Computed values

Zn2MnBa [P4/mmm], (110)-layered antiferromagnetic order / PBE / net spin moment: 0.00 μB per atom
CoRuTaTi [F-43m], at a pressure of 2 GPa / optB86b-vdW / net spin moment: 0.36 μB per atom
calcite-type vanadium borate [R-3c], FM state / r2SCAN / net spin moment: 0.40 μB per atom [expt.: VBO3 (R-3c): saturation moment per atom = 0.362 μB (single crystal, static magnetisation)]
MnRhAg2 [Fm-3m], at 3 GPa / LDA (VWN) / net spin moment: 1.14 μB per atom